formula & symmetry & system & method & remark & volume [Å^3/atom] & observed \\
\hline
RbFeP3O9 & R3 & - & PBE+U & - & 17 & - \\
LaF3 & P63/m & - & GGA-PBE & - & 17 & LaF3 (P-3c1): volume 13.69 Å³/atom (diffraction) \\
In2O3 & C2/c & - & PET-OMAD-S (machine-learned potential) & - & 17 & In2O3 (R-3c): volume 12.61 Å³/atom (diffraction) \\
baddeleyite-type TiO2 & P21/c & at 10 GPa & PET-MAD-S 1.6 (machine-learned potential) & - & 9 & TiO2 (P21/c) at ambient pressure: volume 8.68 Å³/atom (diffraction) \\
Sr2ZrTiO6 & I4/m & -3% biaxial strain in the (110) plane & PET-OMat-S (machine-learned potential) & - & 13 & - \\
rock-salt RbI & Fm-3m & - & GGA-PBE & - & 52 & volume 49.21 Å³/atom (diffraction) \\
sphalerite-type CdTe & - & -4.5% uniaxial strain along [111] & PET-MAD-S 1.6 (machine-learned potential) & - & 35 & unstrained CdTe (F-43m): volume 34.01 Å³/atom (diffraction) \\
Pt2Si3 & P63/mmc & -1.6% biaxial strain in the (0001) plane & GGA-PBE & - & 16 & - \\
ordered Ga1.5Al0.5O3 & Cm & -0.5% biaxial strain in the (100) plane & GFN1-xTB (tight binding) & - & 11 & - \\
NaBi2 & Fd-3m & - & PET-OMat-S (machine-learned potential) & - & 35 & - \\
PtNiSi2 & Pmc21 & at 15 GPa & optB86b-vdW & - & 13 & - \\
LuGa3 & Pm-3m & +1.5% uniaxial strain along [111] & optB88-vdW & - & 19 & unstrained LuGa3 (Pm-3m): volume 18.11 Å³/atom (diffraction) \\
ordered WSe0.25Te1.75 & P3m1 & - & LDA & - & 23 & - \\
Fe & Fm-3m & - & r2SCAN+rVV10 & doubtful & 10 & Fe (Im-3m): volume 11.64 Å³/atom (10 K, diffraction) \\
Pd5GaAs & P4/mmm & +1% uniaxial strain along [110] & GGA-PBEsol & - & 15 & - \\
AuAg4 & R-3m & - & PW91 & - & 18 & - \\
Sc2GeSiO7 & Cm & - & PET-OMat-S (machine-learned potential) & - & 12 & - \\
InS & P-6m2 & - & LDA & - & 25 & InS (Pnnm): volume 23.29 Å³/atom (diffraction) \\
Mg3Pb3S5Se & P3m1 & - & PET-OMAD-S (machine-learned potential) & - & 22 & - \\
Al2PAs & R3m & +0.5% uniaxial strain along [0001] & GFN1-xTB (tight binding) & - & 22 & - \\
MgZrBi2 & R-3m & +0.5% uniaxial strain along [0001] & MACE-MPA-0 (machine-learned potential) & - & 28 & - \\
CdHg2Te3 & C2 & - & GGA-PBEsol & - & 30 & - \\
ordered Sc0.75Al0.25N & P-43m & -1.5% uniaxial strain along [110] & GGA-PBEsol & - & 13 & - \\
ZnWO3 & C2/m & - & GGA-PBE & - & 12 & - \\